DFT results

WSTe (C2/m)
functional: r²SCAN+rVV10
calculated band gap: 0.00 eV

Mg3Ir2RhIn3 (P-62m)
functional: SevenNet-l3i5 (machine-learned potential)
bulk modulus: 110 GPa

Ca2LaNbO6 (R3), at 4 GPa
functional: HSE06+BSE
remark: doubtful
binding energy of the lowest direct exciton: 1.099 eV
energy of the lowest bright exciton: 4.490 eV
refractive index at 589 nm with excitons: 2.153

L10 VPt, (001) biaxial strain, ε = -2%
functional: HSE12s+SOC
lowest optical phonon at the zone centre (negative if imaginary): 183.5 cm⁻¹

In3Al2P3As2 (Imm2), (001) biaxial strain, ε = -1%
functional: GFN1-xTB (tight binding)
energy relative to the unstrained cell: 1.024 meV/atom
mean in-plane stress, positive in tension: -0.666 GPa

HgIn2Se2 (R-3m)
functional: PET-OMAD-S (machine-learned potential)
remark: doubtful: it relaxed to a cell whose proportions differ from the given one's by over 8%
shear modulus (Hill average): 9.30 GPa
Young's modulus (Hill average): 23.37 GPa
elastic constant C11: 47.89 GPa
elastic constant C12: 11.83 GPa
elastic constant C13: 7.86 GPa
elastic constant C33: 15.34 GPa

Ba3SrHf4O12 (Amm2), (001) biaxial strain, ε = +1.2%
functional: HSE06+BSE
refractive index at 589 nm with excitons: 2.164

RbMgTlF4 (I4mm), (001) biaxial strain, ε = +1.2%
functional: r2SCAN meta-GGA
static permittivity: 14.8

LiH (R3m), (0001) biaxial strain, ε = -3%
functional: DFT-LDA
calculated band gap: 2.83 eV

Rb2TlPO4 (I-42m)
functional: AM05
mean electron mass: 1.94 m_e

Sb3Ga2N4As (R3m)
functional: r2SCAN meta-GGA
density: 5.503 g/cm³
mean distance to the nearest neighbour: 2.089 Å
lattice constant a: 3.279 Å
lattice constant c: 61.81 Å
mean distance from the Sb site to its first shell of neighbours: 2.373 Å

HfGeO4 (I-4m2)
functional: r2SCAN meta-GGA
hole mass (harmonic mean over directions): 3.525 m_e

KSnSeS2 (P1)
functional: DFT-LDA
mean electron mass: 0.52 m_e

Pd2CuAl4 (P4/mmm)
functional: r2SCAN meta-GGA
lattice constant a: 4.201 Å
lattice constant c: 5.992 Å
density: 6.035 g/cm³
mean distance to the nearest neighbour: 2.567 Å

Ta2Si3C4Ge (I-4m2)
functional: DFT (PBEsol)
density of states within about 0.2 eV of the Fermi level: 0.550 states/eV per atom

Pb2Si3C3 (Pm)
functional: HSE06 hybrid DFT
energy of formation: 0.40 eV/atom

InB4NAs4 (R3m), (10-10) biaxial strain, ε = -2.4%
functional: HSE06 hybrid DFT
calculated band gap: 0.98 eV

MgAgAs-type ScAuSn, -3% [001] uniaxial strain
functional: HSE06 hybrid DFT
calculated smallest direct gap: 1.612 eV

CsZnSbBrCl5 (P1)
functional: HSE06 hybrid DFT
calculated band gap: 4.14 eV

VAu (P4/nmm)
functional: r2SCAN meta-GGA
density of states within about 0.2 eV of the Fermi level: 0.608 states/eV per atom
mean Fermi velocity: 3.722 10⁵ m/s
spin polarisation near the Fermi level: 26.21 %
largest spin moment on one atom: 0.849 μB

Y3LuGa3B (Cm)
functional: SG4
remark: doubtful: the cell and its end members may not have kept one structure
energy of mixing from Y3LuB4 and Y3LuGa4 in the Cm structure: 131.4 meV/atom

Heusler TaCo2Al
functional: TASK
density of states within about 0.2 eV of the Fermi level: 0.192 states/eV per atom
mean Fermi velocity: 5.219 10⁵ m/s
spin polarisation near the Fermi level: 99.72 %
largest spin moment on one atom: 1.247 μB
measured: ordered moment 0.75 μB (for Co)

PtNi4 (I4/m), -4.5% [110] uniaxial strain
functional: MEAM (force field)
lowest optical phonon at the zone centre (negative if imaginary): 155.1 cm⁻¹

ScSbS3 (R3c)
functional: DFT (PBEsol)
volume: 22.9 Å³/atom

MnCr2Se4 (P-1)
functional: HSEsol
remark: doubtful
largest spin moment on one atom: 4.493 μB

CaPd2AsP3 (Imm2), (001) biaxial strain, ε = -1.2%
functional: BEEF-vdW
volume: 20.3 Å³/atom

NiCo2Al3 (P4/mmm)
functional: DFT (PBEsol)
remark: without LO-TO splitting
top optical phonon: 390 cm-1

Pt4InGa3Ge4 (P-43m)
functional: MACE-MPA-0 (machine-learned potential)
energy of formation: -0.45 eV/atom

In5N2As3 (R3m), at a pressure of 3 GPa
functional: HSE03
calculated band gap: 0.00 eV

SrInB2O6 (R-3)
functional: MACE-MPA-0 (machine-learned potential)
energy of formation: -2.38 eV/atom

PdZn (P213)
functional: PET-OMat-S (machine-learned potential)
volume: 14.9 Å³/atom
measured: PdZn (P4/mmm): volume 14.06 Å³/atom (diffraction)

Pt8PdAu3 (C2/m)
functional: DFT (PBEsol)
mean distance from Pd to its 12 nearest neighbours: 2.806 Å
mean distance from Au to its 12 nearest neighbours: 2.812 Å